| Compound | Symmetry | lab value | Theory | Volume [Å³/atom] |
|---|---|---|---|---|
| AuHoS2 | #156 | - | r²SCAN+rVV10 | 22 |
| Co5Ti4Mg | #123 | - | r2SCAN meta-GGA | 13 |
| Zr7NbPd16Ga8 | Fm-3m | - | r2SCAN meta-GGA | 16 |
| SnCdCu2Te2S2 | #42 | - | r2SCAN meta-GGA | 25 |
| In3Se2S2 | #12 | - | r²SCAN+rVV10 | 24 |
| Sr3AsN | Pm-3m | - | r²SCAN+rVV10 | 26 |
| Ca3Ga3Si2 | Cmcm | - | r2SCAN meta-GGA | 22 |
| GaPt3Mg2 | #166 | - | r2SCAN meta-GGA | 17 |
| Ho2CuSb4 | P-4m2 | - | r²SCAN+rVV10 | 25 |
| MnHfSb2 | #164 | - | DFT (PBEsol) | 21 |
| As5Se8 | F-43m | - | r2SCAN meta-GGA | 26 |
| Zn5Pd4Sr2 | #69 | - | r2SCAN meta-GGA | 20 |
| GdB2O4(OH) | P21/c | - | r2SCAN meta-GGA | 12 |
| Ti8MgCa3F40 | #8 | - | PBE0 | 15 |
| YMoN2 | C2/m | - | r2SCAN meta-GGA | 12 |
| Hf2Pd | I4/mmm | volume = 19.48 Å³/atom (diffraction) | r2SCAN meta-GGA | 19 |